- VCo (Pm-3m): HSEsol calculated band gap 0.00 eV
- ilmenite-type ZnTiO3 (R-3), +1.5% uniaxial strain along [0001]: DFT-LDA strain-induced change in total energy 1.381 meV per atom, uniaxial stress (+ tensile, − compressive) 3.254 GPa
- B1 ScS: r²SCAN+SOC V/N 17.7 Å³/atom [measured: volume = 17.23 Å³/atom (diffraction)]
- La2PtS (R-3m), on the lattice of La2PtSe: GGA-PBEsol density of states N(E) averaged over approximately EF ± 0.2 eV 0.702 states/eV per atom, mean carrier speed at the Fermi energy 2.607 10⁵ m/s
- half-Heusler LuNiSb (F-43m): DFT-LDA V/N 18.9 Å³/atom [measured: volume = 20.04 Å³/atom (diffraction)]
- Ti4Al3 (P6/mmm): HISS (remark: without LO-TO splitting) maximum zone-center phonon frequency (no LO-TO splitting) 509 cm-1
- CsZn4P2As (P4/mmm): r2SCAN meta-GGA ΔHf -0.40 eV atom⁻¹
- In2Al2NP3 (Pmm2), +1.5% uniaxial strain along [010]: HSE06 hybrid DFT lattice parameter a 3.884 Å, b 7.777 Å, lattice constant c 5.300 Å, ρ_calc 4.051 g/cm³, mean NN distance 2.215 Å, min. P–1NN distance 2.360 Å